DFT results

1. Pb6Se5Te (C2/m), neutral Se vacancy (site 1 of 3), 36-atom cell: HSE06 (remark: doubtful) calculated widest gap near the Fermi level 0.313 eV
2. CoVO4 (Cmcm, #63): HSE06 calculated widest gap near the Fermi level 3.126 eV, calculated gap between filled and empty levels 3.126 eV
3. Ga2SSe2 (Cc, #9), neutral Se vacancy defect (site 1 of 2), periodic cell with 30 atoms: GW (G0W0@HSE06) calculated widest gap near the Fermi level 2.817 eV, calculated gap between filled and empty levels 2.817 eV
4. ZrSn3S5Se3 (P3m1, #156), neutral Se-on-Sn antisite (site 3 of 3), periodic cell with 36 atoms: r²SCAN+D3(BJ) calculated widest gap near the Fermi level 1.113 eV, calculated gap between filled and empty levels 1.113 eV
5. hexagonal cadmium selenide, Be at the Cd position, 12.5% Be-doped: r2SCAN calculated widest gap near the Fermi level 1.293 eV, calculated gap between filled and empty levels 1.293 eV [expt.: undoped CdSe (P63mc): band gap = 1.7 eV (bulk)]
6. Rb2Te5 (C2/m, #12), neutral Rb vacancy defect, periodic cell with 28 atoms: HSE06 calculated widest gap near the Fermi level 1.029 eV, calculated gap between filled and empty levels 0.000 eV
7. Cd3ZnSSe3 (Pm): r²SCAN+D4 calculated widest gap near the Fermi level 1.134 eV, calculated gap between filled and empty levels 1.134 eV
8. glaserite-type Rb3NaRu2O8: HSE06 calculated widest gap near the Fermi level 2.440 eV, calculated gap between filled and empty levels 2.440 eV, largest spin moment on one atom 0.934 μB
9. tetradymite-type Bi2Se2Te, Lu at the Bi position, 25% Lu-doped: rVV10 calculated widest gap near the Fermi level 0.718 eV, calculated gap between filled and empty levels 0.718 eV [expt.: undoped Bi2Se2Te (alloy, R-3m): band gap = 0.25 eV (ARPES at 10-80 K)]
10. rutile germania, Pt at the Ge position, substituted fraction x = 1/8: HISS calculated widest gap near the Fermi level 5.035 eV, calculated gap between filled and empty levels 5.035 eV [expt.: undoped GeO2 (rutile, P42/mnm): band gap = 4.6 eV]
11. ordered In0.375Ga0.625Se (P3m1, #156), neutral Ga vacancy defect (site 3 of 5), periodic cell with 64 atoms: HSEsol (remark: doubtful: the moment doesn't fit the electron count, so bands are partly filled on this k-mesh) calculated widest gap near the Fermi level 0.819 eV, calculated gap between filled and empty levels 0.000 eV, net spin moment of the cell 0.644 μB, largest spin moment on one atom 0.054 μB
12. Au4Hf2ZrSn4 (I-42m), neutral Zr-on-Sn antisite (site 1 of 2), 33-atom cell: HSE06 calculated widest gap near the Fermi level 0.557 eV, calculated gap between filled and empty levels 0.557 eV
13. Ga5Al3P3As5 (P3m1, #156), In at the Ga position (site 1 of 5), substituted fraction x = 1/15: mTASK calculated widest gap near the Fermi level 2.005 eV, calculated gap between filled and empty levels 2.005 eV
14. RbLiCrO4 (P31c, #159), F at the O position (5-fold site), substituted fraction x = 1/24: SCAN+rVV10 (remark: doubtful: the run may have ended in a false, metastable or unconverged electronic or spin state) calculated widest gap near the Fermi level 2.560 eV, calculated gap between filled and empty levels 0.000 eV
15. Cu2CdGeS3Te (Cm, #8), Pb at the Cu position, substituted fraction x = 1/8: HSE06 calculated widest gap near the Fermi level 1.095 eV, calculated gap between filled and empty levels 0.000 eV
16. Sn3GeSe4 (Pmn21), As substituting for Se (site 2 of 3), 1 in 16: r2SCAN calculated widest gap near the Fermi level 0.348 eV, calculated gap between filled and empty levels 0.000 eV
17. Tl4PbTe3 (I4/mcm, #140), Br at the Te position (8-fold site), substituted fraction x = 1/12: BLYP calculated widest gap near the Fermi level 0.348 eV, calculated gap between filled and empty levels 0.000 eV [expt.: undoped Tl4PbTe3 (tetragonal, I4/mcm): band gap = 0.19 eV (single crystal, ellipsometry / UV-vis diffuse reflectance)]
18. rhombohedral bismuth telluride, Mn at the Bi position, substituted fraction x = 1/14: rVV10 calculated widest gap near the Fermi level 0.222 eV, calculated gap between filled and empty levels 0.000 eV [expt.: undoped Bi2Te3 (trigonal, R-3m): band gap = 0.13 eV]
19. MgNiP2O7 (C2, #5), As at the O position (site 1 of 4), substituted fraction x = 1/21: r2SCAN calculated widest gap near the Fermi level 1.371 eV
20. Y6ZnGeN8 (P-42m, #111): r²SCAN+D3(BJ)-ATM calculated widest gap near the Fermi level 0.796 eV, calculated gap between filled and empty levels 0.796 eV
21. ZrSn3S4Se4 (C2/m, #12), I at the S position (next to 2 Sn and 1 Zr), substituted fraction x = 1/8: HSE06 calculated widest gap near the Fermi level 0.738 eV, calculated gap between filled and empty levels 0.000 eV
22. ordered Ge0.375Si0.625 (P-4m2, #115), Sn at the Si position (next to 2 Ge and 2 Si), substituted fraction x = 1/20: HSE06 calculated widest gap near the Fermi level 0.992 eV, calculated gap between filled and empty levels 0.992 eV
23. two-layer pseudowollastonite (calcium metasilicate) (C2/c, #15), Mg at the Ca position (site 2 of 2), substituted fraction x = 1/6: r2SCAN calculated widest gap near the Fermi level 5.323 eV, calculated gap between filled and empty levels 5.323 eV
24. Cs3PS3 (R3m, #160), neutral Li at an interstitial site, periodic cell with 56 atoms: PBEsol (remark: doubtful) calculated widest gap near the Fermi level 1.158 eV
25. CsLi2BiBr6 (R-3, #148), Na at the Li position, substituted fraction x = 1/6: DD-r²SCANH calculated widest gap near the Fermi level 5.601 eV, calculated gap between filled and empty levels 5.601 eV
26. Ga3AlNAs3 (Pmm2, #25), neutral Ga-on-Al antisite, periodic cell with 32 atoms: HSE06 calculated widest gap near the Fermi level 0.622 eV, calculated gap between filled and empty levels 0.622 eV
27. Ruddlesden-Popper Ba2ZrO4, Cs at the Ba position, substituted fraction x = 1/10: BLYP calculated widest gap near the Fermi level 3.136 eV, calculated gap between filled and empty levels 0.000 eV
28. HfSe3 (P21/m): MGGAC calculated widest gap near the Fermi level 0.953 eV, calculated gap between filled and empty levels 0.953 eV [expt.: band gap = 1.02 eV]
29. Bi6S11I (C2/m, #12), closely spaced impurity pair: HSE06+D3(BJ) calculated widest gap near the Fermi level 1.962 eV, calculated gap between filled and empty levels 1.962 eV
30. zinc telluride (F-43m, #216), Cd at the Zn position, 12.5% Cd-doped: r²SCAN+SOC calculated widest gap near the Fermi level 1.345 eV, calculated gap between filled and empty levels 1.345 eV [expt.: undoped ZnTe (F-43m): band gap = 2.26 eV (bulk)]
31. Ni3ZnO7 (R-3, #148): HSE06 calculated widest gap near the Fermi level 2.768 eV, calculated gap between filled and empty levels 2.768 eV
32. MoGaO4 (I41md, #109), neutral Ga-on-Mo antisite, periodic cell with 36 atoms: HSE06 (remark: doubtful) calculated widest gap near the Fermi level 1.427 eV